Simulation summary

formula	space group	case	theory	remark	highest-frequency Γ mode without LO–TO splitting [cm^-1]	measured
CsCl-type RuAl	-	-	SevenNet-l3i5 (machine-learned potential)	without LO-TO splitting	237	-
ordered HgS0.5Se0.5	P-4m2	-0.5% [001] uniaxial strain	PET-MAD-S 1.6 (machine-learned potential)	without LO-TO splitting	217	-
Rb4CdAsP	R3m	at the lattice parameters of K4CdAsP	PET-OMat-S+D3(BJ) (machine-learned potential)	without LO-TO splitting	347	-
GaAl2As3	P3m1	-	PET-MAD-S 1.6 (machine-learned potential)	without LO-TO splitting	378	-
h-TiAl2	-	+1.2% [100] uniaxial strain	MEAM (force field)	without LO-TO splitting	373	-
ordered Mg0.5Zn0.5O	Pmmn	biaxial ε_∥ = -1%, (010) plane	PBEsol	without LO-TO splitting	544	-
skutterudite RhSb3	-	-	r²SCAN	without LO-TO splitting	227	-
BN	P-6m2	-	rev-vdW-DF2	without LO-TO splitting	1345	BN (hexagonal, AA' stacking, P63/mmc): highest zone-centre phonon 1366 cm⁻¹ (Raman spectroscopy)